the RPA on formation and cohesion (on r²SCAN's orbitals) predicts that ZnBeSe2 (I-42d) has a RPA formation energy of -0.97 eV/atom and an E_coh (RPA) of 3.23 eV/atom.
the RPA on formation and cohesion (on r²SCAN's orbitals) predicts that MgB₂O₄ (Pbcn, #60) has a RPA formation energy of -2.74 eV/atom and an E_coh (RPA) of 5.94 eV/atom.
the RPA on formation and cohesion (on r²SCAN's orbitals) predicts that ScIn (P4/mmm) (remark: from fcc In) has a RPA formation energy of -0.469 eV/atom.
the RPA on formation and cohesion (on r²SCAN's orbitals) gives BeLiKF₄ (P6₃, #173) a RPA formation energy of -3.318 eV/atom.
the RPA on formation and cohesion (on r²SCAN's orbitals) gives Ca₄AsBr₅ (Cmmm, #65) (remark: from grey As) a RPA formation energy of -2.08 eV/atom.
the RPA on formation and cohesion (on r²SCAN's orbitals) gives Co2FeAl (Fm-3m) (remark: from ferromagnetic hcp Co) a RPA formation energy of -0.298 eV/atom. When Co2FeAl (alloy, Pm-3m) is measured, the formation enthalpy is -90 kJ/mol (298 K, high-temperature direct synthesis calorimetry).
the RPA on formation and cohesion (on r²SCAN's orbitals) gives KCuTe (P63/mmc) a RPA formation energy of -0.75 eV/atom.
the RPA on formation and cohesion (on r²SCAN's orbitals) predicts that Fe2CoAl (F-43m) (remark: from ferromagnetic hcp Co) has a RPA formation energy of -0.214 eV/atom.
the RPA on formation and cohesion (on r²SCAN's orbitals) predicts that Rh₈Ti (I4/mmm, #139) (remark: from hcp Ti) has a RPA formation energy of -0.245 eV/atom.
the RPA on formation and cohesion (on r²SCAN's orbitals) gives Bi₂LaLi (P4/nmm, #129) a RPA formation energy of -0.84 eV/atom.
the RPA on formation and cohesion (on r²SCAN's orbitals) gives SnTi₂C MAX phase (remark: from hcp Ti and white Sn) a RPA formation energy of -0.79 eV/atom.
the RPA on formation and cohesion (on r²SCAN's orbitals) gives Ca₂PH (R3̄m, #166) a RPA formation energy of -0.89 eV/atom and an E_coh (RPA) of 3.09 eV/atom.
the RPA on formation and cohesion (on r²SCAN's orbitals) predicts that GaRh₃La₂ (R3̄m, #166) has a RPA formation energy of -0.757 eV/atom.
the RPA on formation and cohesion (on r²SCAN's orbitals) predicts that ZrNiIr (Imma) (remark: from hcp Zr) has a RPA formation energy of -0.639 eV/atom.
the RPA on formation and cohesion (on r²SCAN's orbitals) predicts that OsTi₃ (Fm3̄m, #225) (remark: from hcp Ti) has a RPA formation energy of -0.256 eV/atom.
the RPA on formation and cohesion (on r²SCAN's orbitals) predicts that Th₃SiBi₂ (P3̄m1, #164) has a RPA formation energy of -0.70 eV/atom.